PW91 run on chalcopyrite MgSiAs2 (space group I-42d, #122) finished: mean atomic volume = 24.1 Å^3/atom
GGA-PBEsol run on Ga4NPAs2 (space group P-42m, #111), at 2 GPa finished: mean atomic volume = 18.4 Å^3/atom
GGA-PBE run on Hf2Ti2C3N (space group R-3m, #166) finished: mean atomic volume = 11.2 Å^3/atom
PET-OMat-S (machine-learned potential) run on tetrataenite (NiFe), P4/mmm starting geometry finished: mean atomic volume = 11.2 Å^3/atom [experiment: volume = 11.49 Å³/atom (diffraction)]
PET-OMat-S (machine-learned potential) run on AgS4I (space group I4_1/a, #88) finished: mean atomic volume = 30.2 Å^3/atom
GGA-PBE run on PtCo3CuAl3 (space group P4mm, #99) finished: mean atomic volume = 12.2 Å^3/atom
GGA-PBEsol run on Fe3Sn (space group Pm-3m) finished: mean atomic volume = 13.2 Å^3/atom [experiment: Fe3Sn (P63/mmc): volume = 13.98 Å³/atom (diffraction)]
GGA-PBE run on Ge3Si (space group P-4m2, #115) finished: mean atomic volume = 22.8 Å^3/atom
GFN1-xTB (tight binding) run on bcc Pt finished: mean atomic volume = 17.2 Å^3/atom [experiment: Pt (Fm-3m): volume = 15.09 Å³/atom (diffraction)]
GGA-PBEsol run on nitratine (NaNO3) (space group R-3c, #167), at 4 GPa finished: mean atomic volume = 11.1 Å^3/atom [experiment: NaNO3 (R-3c) at ambient pressure: volume = 12.28 Å³/atom (diffraction)]
GGA-PBEsol run on rock-salt SrO finished: mean atomic volume = 16.9 Å^3/atom [experiment: volume = 17.18 Å³/atom (diffraction)]
SevenNet-l3i5+D3(BJ) (machine-learned potential) run on Sc2Te3 (space group R-3m, #166) finished: mean atomic volume = 28.1 Å^3/atom [experiment: Sc2Te3 (Fddd): volume = 29.41 Å³/atom (298 K, diffraction)]